DFT results

GGA-PBEsol gives roquesite (CuInS2) a C44 of 38.69 GPa, a Poisson's ratio (Voigt–Reuss–Hill average) of 0.343, a vL (polycrystal) of 4.787 km/s, a shear sound speed (polycrystalline) of 2.341 km/s and a θD from elastic constants of 284.8 K. In the lab, it shows a Debye temperature of 273 K (T -> 0 K).
r²SCAN predicts that calcium cobalt silicide (CaCo2Si2) (I4/mmm, No. 139) (-2.4% biaxial strain in the (001) plane) has a density of electronic states g(E) within roughly 0.2 eV on either side of the Fermi level of 0.348 states/eV per atom, an elastic strain energy of 15.57 meV per atom and an average in-plane stress (tensile positive) of -7.205 GPa.
GGA-PBEsol predicts that In3B3As4Sb2 (P3m1, No. 156) has a C33 of 147.0 GPa, a C44 of 21.89 GPa, a Poisson's ratio (Voigt–Reuss–Hill average) of 0.338, a HV (empirical estimate) of 3.549 GPa, a vL (polycrystal) of 4.068 km/s and a shear sound speed (polycrystalline) of 2.013 km/s.
PET-OMAD-S (machine-learned potential) predicts that intermetallic LuTi2Al3Ga (Fmm2, No. 42) has an E_f of -0.4 eV/atom.
RS-DDH+SOC gives cesium palladium sulfide (Cs2PdS2) (Immm, No. 71) a computed VBM–CBM gap of 2.5 eV.
MACE-MPA-0 (machine-learned potential) predicts that intermetallic Ti3ReNi2 (P4/mmm, No. 123) (-3% uniaxial strain along [100]) (remark: without LO-TO splitting) has a highest optical phonon frequency at Γ of 274 cm^-1.
PET-OMAD-S (machine-learned potential) gives intermetallic Mo2RhNi (Pmmm, No. 47) a Voigt–Reuss–Hill shear modulus of 110.7 GPa, an E_VRH of 289.5 GPa, a Poisson's ratio (Voigt–Reuss–Hill average) of 0.307, a vL (polycrystal) of 6.062 km/s, a shear sound speed (polycrystalline) of 3.196 km/s and a θD from elastic constants of 446.4 K.
GGA-PBEsol gives RbIrS2 (R-3m) a bulk modulus of 77 GPa.
GGA-PBEsol gives HfTeH2 (R3m) an E_f of -0.6 eV/atom.
GGA-PBEsol predicts that half-Heusler TiPtGe (F-43m, No. 216) (-3% biaxial strain in the (110) plane) has an elastic strain energy of 30.06 meV per atom and an average in-plane stress (tensile positive) of -9.794 GPa.
r²SCAN predicts that intermetallic La2Cu2Sn (Immm, No. 71) has a computed VBM–CBM gap of 0.0 eV.
MACE-MPA-0+D3(BJ) (machine-learned potential) gives Sc2SSeH2 (P-3m1, No. 164) (remark: without LO-TO splitting) a highest optical phonon frequency at Γ of 1002 cm^-1.
HSE06 gives WRuNi2 (I-4m2) a computed VBM–CBM gap of 0.0 eV.
r²SCAN predicts that CuAgZnSiSe4 (I-4, No. 82) has a mean atomic volume of 23 Å^3/atom.
GGA-PBEsol gives In2Al2P3As (P-4m2, No. 115) a mean atomic volume of 23 Å^3/atom.
GGA-PBEsol gives rutile SnO2 (P42/mnm) (-0.75% biaxial strain in the (100) plane) an elastic strain energy of 1.202 meV per atom and an average in-plane stress (tensile positive) of -1.926 GPa.
PET-OMAD-S (machine-learned potential) gives MgPbSSe (R3m) a mean atomic volume of 23 Å^3/atom.
r2SCAN+rVV10 gives hexagonal BN (at 4 GPa) a lowest zone-center optical phonon frequency (negative if imaginary) of 76.20 cm^-1, a direction-averaged lattice contribution to the thermal conductivity at 300 K of 321.5 W/m·K, a lattice thermal conductivity perpendicular to the c axis at 300 K of 471.5 W/m·K and a directionally averaged lattice thermal conductivity at 300 K without isotope scattering of 394.9 W/m·K. As measured, BN (hexagonal, P63/mmc) at ambient pressure has a thermal conductivity of 0.2 W/(cm K) (ceramic, 293 K, hot-pressed) and a thermal conductivity of 585 W/(m K) (in the basal plane, bulk, boron-10 isotopically enriched).
r²SCAN gives Au2HgGeTeSSe2 (P1, No. 1) (on the lattice of Ag2HgGeTeSSe2) (remark: doubtful: this method may have relaxed the cell to another structure than the given one) a computed VBM–CBM gap of 0.9 eV.
HSE06 gives intermetallic HfCuZn (P-6m2, No. 187) (remark: doubtful: it includes the strain energy of another functional's geometry) an E_f of -0.1 eV/atom.
GGA-PBEsol predicts that AgAlO2 (P63/mmc) (+1.5% biaxial strain in the (11-20) plane, other dimensions held) (remark: without LO-TO splitting) has a highest optical phonon frequency at Γ of 755 cm^-1. Measurements on unstrained AgAlO2 (3-layer polytype, R-3m) find a highest zone-centre phonon of 711 cm⁻¹ (powder, Raman).
optB88-vdW gives Sc4BiSb3Te4 (I4mm) (remark: doubtful: it includes the strain energy of another functional's geometry) an E_f of -0.8 eV/atom.
GGA-PBEsol gives silver copper oxide (AgCuO2) (C2/m, No. 12) an E_f of -0.4 eV/atom.
HSE06+D3(BJ) gives HfSn3SSe7 (P3m1, No. 156) a computed direct gap Eg,dir of 1.608 eV.
HSE06+D3 predicts that Hf2S4BrCl3 (P1, No. 1) has a mass per unit volume of 4.537 g/cm³, a mean nearest-neighbor separation of 2.352 angstrom, a lattice parameter along the a axis of 6.437 angstrom, a lattice constant b of 6.681 angstrom, a c lattice constant of 7.230 angstrom and an average bond length from Br to its 2 closest atoms of 2.716 angstrom.
r2SCAN+D3(BJ) gives RbAlC2O6 (R-3) (remark: doubtful) an orientationally averaged effective hole mass (harmonic average) of 4.094 mₑ.
HISS predicts that scandium nitride (Sc3N2) (R-3m, No. 166) has a density of electronic states g(E) within roughly 0.2 eV on either side of the Fermi level of 0.494 states/eV per atom.
GGA-PBEsol gives calcium molybdenum nitride (CaMoN2) (P6_3/mmc, No. 194) a lowest zone-center optical phonon frequency (negative if imaginary) of 118.1 cm^-1.
MACE-MPA-0 (machine-learned potential) predicts that Sc3ZnAl2 (P4/mmm) (+1.5% biaxial strain in the (110) plane) has a lowest zone-center optical phonon frequency (negative if imaginary) of 106.1 cm^-1.
r²SCAN gives hafnium vanadium germanide (HfVGe) (P4/nmm, No. 129) a density of electronic states g(E) within roughly 0.2 eV on either side of the Fermi level of 0.378 states/eV per atom, a ħω_p (directional average) of 3.849 eV, a Drude ħω_p (ab-plane component) of 4.296 eV, a c-axis unscreened plasma energy of 2.741 eV, a direction-averaged ρλ of 17.00 10⁻¹⁶ Ω m² and a resistivity–mean free path product in the basal plane of 13.74 10⁻¹⁶ Ω m².
GGA-PBEsol gives InGaB2Sb4 (Amm2, No. 38) an E_f of 0.3 eV/atom.
r²SCAN gives CdSiN2 (R-3m) (on the lattice of CdCN2) a density of electronic states g(E) within roughly 0.2 eV on either side of the Fermi level of 0.144 states/eV per atom.